DFT-r2SCAN run on rhombohedral AuCrSeS in R3m finished: volume = 20.8 Å³/atom
DFT-r2SCAN run on cubic In3VSe4 in I-43m finished: volume = 28.2 Å³/atom
DFT-r2SCAN run on tetragonal CaRhGeH in P4/nmm finished: volume = 16.1 Å³/atom
DFT-PBE run on cubic RbSrBi2O6 in Fm-3m finished: volume = 16.1 Å³/atom
r2SCAN+D4 run on monoclinic tellurium dioxide (TeO2) in P2_1/c finished: volume = 15.0 Å³/atom; vs measured: TeO2 (P41212): volume 14.70 Å³/atom (diffraction)
r2SCAN+rVV10 run on Li2IrTlH6 in P-31m finished: volume = 13.2 Å³/atom
DFT-PBEsol run on cubic BaMoO3 finished: volume = 12.9 Å³/atom
DFT-r2SCAN run on Ra2PbF6 in Immm finished: volume = 20.2 Å³/atom
r2SCAN+rVV10 run on rhombohedral ordered Cd0.5Zn0.5Te in R3m finished: volume = 31.3 Å³/atom
DFT-HSE06 run on cubic Li2ZnGe in F-43m finished: volume = 14.3 Å³/atom; vs measured: volume 14.28 Å³/atom (diffraction)
r2SCAN+rVV10 run on Ba2GaGeN in P21/m finished: volume = 26.6 Å³/atom; vs measured: volume 26.90 Å³/atom (diffraction)
DFT-PBE run on B2 YZn in Pm-3m finished: volume = 22.9 Å³/atom; vs measured: volume 22.56 Å³/atom (diffraction)
PBE+D3 run on monoclinic ZrNbI4 in Cm finished: volume = 29.9 Å³/atom
DFT-r2SCAN run on monoclinic Sr8Al12O21Te2 in Cm finished: volume = 18.5 Å³/atom
DFT-r2SCAN run on rhombohedral KSr3PaO6 in R-3c finished: volume = 16.9 Å³/atom
r2SCAN+rVV10 run on orthorhombic Na4CuAuAs2 in Pmma finished: volume = 21.3 Å³/atom
DFT-r2SCAN run on SrIrSi in P213 finished: volume = 22.7 Å³/atom
rev-vdW-DF2 run on trigonal Cs4HgTeF4 in P3m1 finished: volume = 29.3 Å³/atom
DFT-r2SCAN run on tetragonal ZrGa2Al in I4/mmm finished: volume = 17.0 Å³/atom
DFT-r2SCAN run on orthorhombic BaGeTeS in Pmn2_1 finished: volume = 30.4 Å³/atom
DFT-r2SCAN run on HfTaZn4 in F-43m finished: volume = 15.3 Å³/atom
DFT-r2SCAN run on tetragonal IrBe2B2 in I4/mmm, non-spin-polarized finished: volume = 8.4 Å³/atom
DFT-PBE run on ScRhSn in Pnma finished: volume = 19.7 Å³/atom
r2SCAN+rVV10 run on NaNb2O4Br3 in Cmm2 finished: volume = 19.3 Å³/atom